Calculated properties

Crystal & Symmetry & System & Method & Remark & Result & experiment \\
\hline
monoclinic ZrTa2Ge2Si4 & C2, No. 5 & - & DFT (PBE) & - & enthalpy of formation -0.44 eV/atom & - \\
2H-GaAs & - & - & bond-order (force field) & without LO-TO splitting & highest phonon wavenumber at q = 0 (without LO–TO splitting) 309 cm^-1 & GaAs (P63mc): highest zone-centre phonon 267 cm⁻¹ (nanostructure, Raman scattering at room temperature) \\
trigonal Au5AgSn6 & P-3m1, No. 164 & - & SevenNet-0 (machine-learned potential) & - & volume 23.9 A^3/atom & - \\
rhombohedral AgAl & R-3m, No. 166 & +1.6% [0001] uniaxial strain & DFT (PBE) & - & a-axis lattice constant 2.952 Å; lattice constant c 13.57 Å; crystal density 6.557 g/cc; average nearest-neighbor distance ⟨dNN⟩ 2.832 Å; minimum first-shell coordination distance d_min of Ag 2.832 Å; longest Ag–neighbour distance in the first coordination sphere 2.952 Å & - \\
rhombohedral CsPt2Te3 & R-3m, No. 166 & - & DFT (PBEsol) & - & effective mass of electrons 0.26 m_0 & - \\
Ti & Fm-3m & - & BLYP & - & compression modulus 108 GPa & Ti (phase not stated): bulk modulus 109 GPa (120 K) \\
monoclinic Pt2Ni2GeSi & Cm, No. 8 & - & r²SCAN+rVV10 & - & DOS within ~0.4 eV of EF 0.324 states/eV per atom & - \\
AgGeN & P63mc & - & PET-OMat-S (machine-learned potential) & without LO-TO splitting & highest phonon wavenumber at q = 0 (without LO–TO splitting) 528 cm^-1 & - \\